the gold aluminum nitride Au<sub>2</sub>Al<sub>7</sub>N<sub>7</sub> in #156 was studied in DFT (r2SCAN), where its mean atomic volume equals 11.6 Å³/atom. Within DFT (r2SCAN), MgTiTaN3 in P-6m2 is found to have a mean atomic volume of 10.0 Å³/atom. As measured, CaTeO3 (P-1) has a volume of 16.45 Å³/atom (275 K, diffraction). CaTeO<sub>3</sub> in #62 was studied in DFT (r2SCAN), where its mean atomic volume equals 15.1 Å³/atom. Mn3FeCrS5 in P3m1 was studied in DFT (r2SCAN), where its mean atomic volume equals 16.4 Å³/atom. intermetallic ErMn<sub>4</sub>Fe<sub>2</sub>Sn<sub>6</sub> in #35 was studied in DFT (r2SCAN), where its mean atomic volume equals 18.6 Å³/atom. ordered SnTe<sub>0.2</sub>S<sub>0.8</sub> in #36 was studied in DFT (r2SCAN), where its mean atomic volume equals 27.5 Å³/atom. Within r2SCAN+U, VO(BO<sub>3</sub>) in #143 is found to have a mean atomic volume of 18.1 Å³/atom. Ca<sub>4</sub>(O<sub>2</sub>)F<sub>6</sub> in #65 was studied in r2SCAN+rVV10, where its mean atomic volume equals 13.3 Å³/atom. the calcium silver iodide CaAgI<sub>3</sub> in #148 was studied in DFT (r2SCAN), where its mean atomic volume equals 36.6 Å³/atom. Within DFT (r2SCAN), the mercury tantalum oxide HgTaO<sub>3</sub> in #116 is found to have a mean atomic volume of 15.1 Å³/atom. Within r2SCAN+rVV10, NaSc2ZrO2N2 in R-3m is found to have a mean atomic volume of 11.6 Å³/atom. LiCa3Ni4H12 in Im-3m was studied in DFT (r2SCAN), where its mean atomic volume equals 8.2 Å³/atom. Ca2Sc4SiSe5 in P2/m was studied in DFT (r2SCAN), where its mean atomic volume equals 22.1 Å³/atom. Within HSEsol, ordered In<sub>0.5</sub>Al<sub>0.5</sub>Te in #186 is found to have a mean atomic volume of 33.4 Å³/atom. As measured, BiInO3 (Pnma) has a volume of 13.99 Å³/atom (diffraction). Within r2SCANh, the bismuth indium oxide BiInO<sub>3</sub> in #62 is found to have a mean atomic volume of 13.6 Å³/atom. SrLu<sub>2</sub>H<sub>4</sub>O<sub>2</sub> in #139 was studied in DFT (r2SCAN), where its mean atomic volume equals 13.3 Å³/atom. SrPbAl4O8 in Pmn21 was studied in DFT (r2SCAN), where its mean atomic volume equals 14.0 Å³/atom. Within r2SCAN+rVV10, Ag<sub>2</sub>ZnGeTe<sub>4</sub> in #82 is found to have a mean atomic volume of 30.0 Å³/atom. Within DFT (r2SCAN), KZnCrO4F in Pna21 is found to have a mean atomic volume of 15.3 Å³/atom. the strontium selenide SrSe<sub>3</sub> in #113 was studied in r2SCAN+rVV10, where its mean atomic volume equals 25.6 Å³/atom. Within BEEF-vdW, intermetallic ScCuAu in #63 is found to have a mean atomic volume of 18.0 Å³/atom. Within DFT (r2SCAN), the nickel scandium nitride NiSc<sub>4</sub>N<sub>3</sub> in #194 is found to have a mean atomic volume of 12.7 Å³/atom. the sodium nickel oxide NaNi<sub>2</sub>O<sub>4</sub> in #59 was studied in r2SCAN+U, where its mean atomic volume equals 11.0 Å³/atom. Within DFT (r2SCAN), the barium tantalum oxide Ba<sub>3</sub>Ta<sub>5</sub>O<sub>15</sub> in #127 is found to have a mean atomic volume of 13.8 Å³/atom.